Simulation summary

compound & space group & case & method & remark & result & experiment \\
\hline
TiHf₂S₂Se₄ & C2/m, monoclinic & ultrathin sheet, 2 layers & HSE06+D3 & - & cleaving energy 0.3 J m⁻² & - \\
Ru4SbAs3S4 & P1 & - & AK13 & doubtful & me* 1.89 m_e & - \\
Mn₂HoSi₂ & I4/mmm, tetragonal & - & SCAN+rVV10 & - & atomic volume 15 Å^3/atom & volume 15.93 Å³/atom (diffraction) \\
D019 WIr3 & P63/mmc & In substituting for W, 1 in 6 & DFT (r2SCAN) & - & cell parameter a 5.520 angstrom; lattice parameter c 4.422 angstrom; average distance from the impurity site to the 12 nearest atoms 2.793 angstrom; change in cell volume per atom 1.018 % & - \\